Calculated properties

With HSE06 hybrid DFT, we obtain for the (11-20) surface of Rb4PtAs2 (R-3m) (5.8 Å film) a calculated Eg of 0.0 eV. Calculations on the (1 1 0) surface plane of iridium platinum silicide IrPtSi (F-43m) (8.0-Å-thick slab) with DFT (PBEsol) yield a calculated Eg of 0.0 eV. Calculations on the Ta-Mo compound Ta2Mo9 (P-1) with HISS+SOC yield a calculated Eg of 0.0 eV. Calculations on ordered InP0.8As0.2(11-20) surface (R-3m) (5.8-Å-thick slab) with HSE06 hybrid DFT yield a calculated Eg of 0.0 eV. Calculations on a (010)-oriented slab of iridium manganese telluride Ir2MnTe6 (≈8-Å-thick layer with the outermost Ir substituted by Rh, indices in the ordered crystal's lattice basis) with HSE06 hybrid DFT yield a calculated Eg of 0.0 eV. With HSE06 hybrid DFT, we obtain for the (0 0 1) surface plane of Ti-Nb-Ru-Al compound TiNb2Ru6Al3 (Immm) (6.5-Å-thick slab) a calculated Eg of 0.0 eV. With HSE06 hybrid DFT, we obtain for the (010) surface of ScRhGe (Pnma) (8.2 Å film) a calculated Eg of 0.0 eV. With HSE06 hybrid DFT, we obtain for BaCa2O3 (P-3m1) a calculated Eg of 3.9 eV. Calculations on alpha-dirubidium telluride(1 1 0) surface (Pnma) (9.4-Å-thick slab) with DFT (PBEsol) yield a calculated Eg of 1.6 eV. In experiments on bulk Rb2Te (phase not stated), the band gap is 3.3 eV. Calculations on the (1 0 0) surface plane of manganese boride Mn3B4 (Immm) (5.8-Å-thick slab) with HSE06 hybrid DFT yield a calculated Eg of 0.0 eV. Experiment gives bulk Mn3B4 (Immm) a band gap of 0 eV (metallic, no gap). With HSE06 hybrid DFT, we obtain for the strontium thallium sulfide SrTl2S2 (R-3m) a calculated Eg of 2.1 eV. With DFT-LDA, we obtain for TaGaOBr2Cl2 (P1) a calculated Eg of 1.4 eV. Calculations on a (100) film of Zr2PdNi2 (about 10 Å thick (on the ordered crystal's own axes), with Fe for the outermost Ni) with DFT (PBEsol) yield a calculated Eg of 0.0 eV. With HSE06 hybrid DFT, we obtain for the (0 0 1) surface plane of Au-Sn compound AuSn (Pnma) (11.1-Å-thick slab) a calculated Eg of 0.0 eV. Measurements on bulk AuSn (B8_1, P63/mmc) find a band gap of 0 eV (a metal, no gap). With HSE06 hybrid DFT, we obtain for the (1 1 0) surface plane of barium indium phosphide BaInP (P4/nmm) (9.6-Å-thick slab) a calculated Eg of 0.0 eV. With DFT (PBEsol), we obtain for the (1 0 0) surface plane of La-Pd-Sn compound LaPd4Sn2 (P42/mnm) (12.0-Å-thick slab) a calculated Eg of 0.0 eV. With PBEsol+DMFT, we obtain for the Mg-Ru-In compound Mg2RuIn (Cmcm) a calculated Eg of 0.0 eV. With DFT (PBEsol), we obtain for a (100)-oriented slab of LaVO3 (lanthanum vanadium trioxide) (thickness ~8 Å, S replacing the outermost O atoms) a calculated Eg of 0.0 eV. Calculations on the (010) surface of Ge2Bi2Se5 (Cm) (8.6 Å film) with HSE06 hybrid DFT yield a calculated Eg of 0.7 eV. With vdW-DF2, we obtain for a (10-10)-oriented slab of Zr3Mn3Ge2Si (≈11-Å-thick layer with the outermost Ge substituted by Sn, indices in the ordered crystal's lattice basis) a calculated Eg of 0.0 eV. Calculations on the (1 1 0) surface plane of Mn-Rh-In compound MnRh5In4 (P4/mmm) (4.5-Å-thick slab) with HSE06 hybrid DFT yield a calculated Eg of 0.0 eV. Calculations on the Pd-Pt-Ni compound PdPtNi3 (Pm) with HISS yield a calculated Eg of 0.0 eV. With r2SCAN meta-GGA, we obtain for ordered Ta0.5Nb0.5Mo6 (R-3) a calculated Eg of 0.0 eV. Calculations on Ba2SrRuSb2O6 (P-3m1) with HSE06 hybrid DFT yield a calculated Eg of 0.0 eV. Calculations on the (100) surface of KAg2VO4 (I-42m) (11.6 Å film) with HISS yield a calculated Eg of 3.4 eV. With PBEsol+DMFT, we obtain for the (11-20) surface of TlNiGaF6 (P312) (5.2 Å film) a calculated Eg of 5.6 eV. With DFT-LDA, we obtain for orthorhombic yttrium indate(0 0 1) surface (10.9-Å-thick slab) a calculated Eg of 1.9 eV. In experiments on bulk YInO3 (P63cm), the band gap is 3.8 eV (powder, diffuse reflectance edge). Calculations on the (1 0 0) surface plane of Ti-Co compound Ti2Co (I4/mcm) (5.8-Å-thick slab) with r2SCAN meta-GGA yield a calculated Eg of 0.0 eV. As measured, bulk Ti2Co (Fd-3m) has a band gap of 0 eV (a metal, no gap). Calculations on a (110)-oriented slab of Zr-Sn compound Zr8Sn (parent-cubic {100} orientation, thickness of about 14 Å, with replacement of the outermost zirconium by titanium) with HSE06 hybrid DFT yield a calculated Eg of 0.0 eV. With HSE06 hybrid DFT, we obtain for HgZn2S2Se(11-20) surface (P3m1) (7.9-Å-thick slab) a calculated Eg of 2.4 eV. With PBEsol+DMFT, we obtain for the (1 1 0) surface plane of Pt-Ni compound Pt3Ni7 (Pmm2) (4.2-Å-thick slab) a calculated Eg of 0.0 eV. With DFT (PBEsol), we obtain for the (1 1 0) surface plane of In-Sn compound InSn (I41/amd) (8.6-Å-thick slab) a calculated Eg of 0.0 eV. Measurements on bulk InSn (phase not stated) find a band gap of 0 eV (a metal, no gap).